Compound	Symmetry	System	experiment	Functional	Calculated energy band gap [eV]
orthorhombic Ga4AlAs5 (100)	Imm2	6.0 Å film	Al0.2Ga0.8As (alloy, F-43m): band gap 1.76 eV (film, low temperature, -400 mV bias, photocurrent onset)	HSE06@PBE	0.88
trigonal Mg2ZnO3 (11-20)	P-3m1	6.0 Å film	-	GGA-PBEsol	1.35
NbTaCo6	P4/mmm	-	-	rSCAN	0.00
tetragonal Cu2InGaSe4	I-42m	-	-	HSEsol	0.77
trigonal HgMg3S2Se2 (11-20)	P3m1	8.3 Å film	-	r²SCAN	2.45
tetragonal PdAu2 (001)	I4/mmm	18.1 Å film	-	GGA-PBEsol	0.00
Ga3PAs2	P3m1	(11-20) surface, 9.9 Å film	-	PBE0@PBE	2.08
monoclinic GaAlO3	-	-	GaAlO3 (alloy, R-3c): band gap 6.45 eV (film, XPS energy-loss onset)	HSE06@PBE	5.30